formula, symmetry, system, theory, remark, cell volume per atom [A^3/atom], experiment
Pt2Mo-type VNi2, Immm, +3% uniaxial strain along [001], DFT (PBEsol), -, 11.1, unstrained VNi2 (Immm): volume = 11.57 Å³/atom (diffraction)
Gd2S3-type Sc2O3, #62, -, DFT (r2SCAN), -, 10.3, Sc2O3 (Ia-3): volume = 11.80 Å³/atom (diffraction)
Al2Ga2BP5, #160, +1% equibiaxial strain in (10-10), PET-OMat-S+D3(BJ) (machine-learned potential), -, 18.7, -
Rb6Te2SeS, P3, -, TM, -, 40.3, -
Rh2SbAsSe2, P21, -, TM, -, 18.6, -
AgBiO3, C2/m, -, SevenNet-0 (machine-learned potential), -, 16.5, AgBiO3 (R-3): volume = 14.81 Å³/atom (diffraction)
CuInAu2Sb2, #160, -, DFT (r2SCAN), -, 23.1, -
Ni4ScSb, #216, -, r2SCAN+rVV10, -, 13.2, -
ordered PbS0.8Te0.2, #166, +2% equibiaxial strain in (11-20), DFT (PBEsol), -, 27.8, -
MoB2, P63/mmc, -, DFT (LDA), -, 8.8, MoB2 (P6/mmm): volume = 8.27 Å³/atom (diffraction)
Zn5S4Te, I-4, -, PET-OMat-S+D3(BJ) (machine-learned potential), -, 21.0, -
Ca2Sr2As2S, #139, -, PET-OMat-S (machine-learned potential), -, 30.6, -
Ta3NaRb2O9, #164, -, r2SCAN-L, -, 12.9, -
K2Se, #43, -, PET-OMat-S (machine-learned potential), -, 37.3, K2Se (Fm-3m): volume = 37.69 Å³/atom (diffraction)
ZrSi2Ge3, #156, -, MS-B86bl, doubtful: the cell isn't fully relaxed, 23.9, -
SrCaSn3O8, Cm, -, MACE-MPA-0 (machine-learned potential), -, 14.9, -
CdTe, #36, -, PET-OMAD-S (machine-learned potential), -, 34.3, CdTe (F-43m): volume = 34.01 Å³/atom (diffraction)
Ir2NbZr2, #71, -, optPBE-vdW, -, 19.5, -
HfY2Mg3, #123, -, rMS-RPBEl, -, 25.7, -
TaNbRu, Fmmm, -, r2SCAN+rVV10, -, 17.1, -
PtMg2, Fm-3m, -, DFT (PBEsol), -, 20.0, -
CuHg2BS4, I-4, -, vdW-DF3-opt1, -, 19.0, -
ordered ScTe0.5Se1.5, #1, -3% equibiaxial strain in (010), DFT (r2SCAN), -, 25.3, -
Rb2ZnGeS4, I-42m, -, DFT (r2SCAN), -, 25.3, -
InAgPdPt, #35, -, PET-MAD-S 1.6 (machine-learned potential), -, 16.9, -
Zr3AlC2N2, P3m1, -, SG4, -, 13.6, -
KRbCsSb, #216, -, PET-OMat-S+D3(BJ) (machine-learned potential), -, 41.3, -
1T-PtSe2, -, +1% axial strain in the [11-20] direction, HSE06+D3(BJ), doubtful: it relaxed to a cell whose proportions differ from the given one's by over 8%, 19.1, unstrained PtSe2 (P-3m1): volume = 20.18 Å³/atom (diffraction)
Sc2SrO4, #227, -, rigid-ion Morse (force field), -, 14.4, -
post-perovskite PtCaO3, -, -, DFT (PBEsol), -, 11.3, volume = 11.40 Å³/atom (diffraction)
ZrKAsO5, #15, -, optPBE-vdW, -, 15.0, -
Zr2SSeTe2, P3m1, -, r2SCAN+rVV10, -, 27.7, -